crystal & symmetry & system & method & average volume per atom [Å^3/atom] & experiment \\
\hline
hexagonal dilithium peroxide & P6$_3$/mmc & +1.6% equibiaxial strain in (10$\bar{1}$0) & GGA-PBEsol & 8.2 & unstrained LiO (P63/mmc): volume 8.37 Å³/atom (diffraction) \\